formula & symmetry & case & method & K_0 [GPa] & experiment \\
\hline
Ti6AgAu & P4/mmm, tetragonal & without spin polarization & DFT-r2SCAN & 127 & - \\
TmPt3B & I4mm & - & DFT-PBE & 184 & - \\
RuOs4Ir4 & I4/mmm, tetragonal & - & DFT-PBE & 364 & - \\
CsPSO6 & P2_1/m, monoclinic & - & r²SCAN+rVV10 & 42 & - \\
Ta5Ni4As4 & I4/m, tetragonal & - & DFT-r2SCAN & 212 & - \\
inverse perovskite Sc3AlC & - & - & DFT-PBE & 101 & - \\
VSiO(PO4)2 & P4/ncc & - & r²SCAN+U & 36 & - \\
LaB4C2 & I4/mmm, tetragonal & - & DFT-r2SCAN & 223 & - \\
ScPtGa4 & Cmcm, orthorhombic & - & DFT-r2SCAN & 107 & - \\
GdRh6Sb4 & P-6m2, hexagonal & - & DFT-r2SCAN & 167 & - \\
LaY3S4 & I4/mmm, tetragonal & - & DFT-r2SCAN & 95 & - \\
B6P (boron subphosphide) & R-3m, rhombohedral & - & DFT-PBE & 199 & bulk modulus 192 GPa (rhombohedral, alpha-boron related, powder, 300 K, synchrotron X-ray diffraction in diamond anvil cell) \\